Simulation summary

NaTaO3 (R-3c, no. 167); r2SCAN+rVV10; V/N: 12 Å3/atom; vs lab value: NaTaO3 (Pnma): volume 11.74 Å³/atom (diffraction)
BaBeSiO4 (Cm, no. 8); DFT (r2SCAN); V/N: 14 Å3/atom
RbHS (R3m); DFT (r2SCAN); total magnetic moment per atom: 0.0 μ_B/atom
CaNiC2 (P4/mmm, no. 123); DFT (r2SCAN); total magnetic moment per atom: 0.0 μ_B/atom